Calculated properties

Task: estimate the PBEsol+DMFT result for BVO4 [I-4].
Answer: maximum dynamically screened moment of a d shell in the paramagnetic state 0.000 Bohr magnetons and max. d-shell μ_inst 1.481 Bohr magnetons

Task: estimate the PET-MAD-S 1.6 (machine-learned potential) result for Ga4Zn2Ca [I4/mmm].
Answer: frequency of the lowest Γ-point optical mode (negative values denote imaginary frequencies) -48.53 cm⁻¹

Task: estimate the PBEsol+SOC result for Fe8Ga [I4/mmm].
Answer: near-Fermi-level density of states (DOS, window half-width ≈ 0.2 eV) 0.966 states/eV per atom, largest local spin magnetic moment μ_spin 2.390 Bohr magnetons and highest atom-resolved orbital moment mL in absolute value 0.066 Bohr magnetons

Q: What does DFT-r2SCAN give for aluminum tetraoxycarbide (Al4CO4) [Cmc21]?
A: The volume per atom is 12.4 A^3/atom.
Measurements on Al4CO4 (Cmc21) find a volume of 12.46 Å³/atom (diffraction).

Q: What does MS-B86bl give for WVTiN3 [P-6]?
A: The formation energy per atom is -0.95 eV per atom.

Q: What does GFN1-xTB (tight binding) give for Ge3Si2C [P3m1]?
A: The incompressibility is 86 GPa.

Task: estimate the DFT-PBEsol result for LaCu4Ga [Cmmm].
Answer: speed of sound (longitudinal, polycrystalline) 4.546 km/s, aggregate shear-wave velocity VS 2.305 km/s and θD^el 307.1 K

Q: What does SOGGA11 give for Al2CuPtIr2 [C2]?
A: The calculated Eg is 0.00 eV.

Task: estimate the PET-OMAD-S (machine-learned potential) result for RhPdCuAl [F-43m] (remark: without LO-TO splitting).
Answer: maximum zone-center phonon frequency (no LO-TO splitting) 286 cm⁻¹

Q: What does RS-DDH give for zinc-blende AlAs [F-43m]?
A: The calculated smallest valence-to-conduction band gap at the same k-point is 2.800 eV.
When it is measured, the smallest direct gap is 3.13 eV (Γ point).

Q: What does PET-MAD-S 1.6 (machine-learned potential) give for Al5CuY3 [P-62m] (remark: without LO-TO splitting)?
A: The maximum zone-center phonon frequency (no LO-TO splitting) is 301 cm⁻¹.

Q: What does DFT-PBEsol give for AgNiZn2 [P4/mmm] (on the lattice of RhNiZn2)?
A: The net magnetic moment μ is 0.00 μ_B/atom.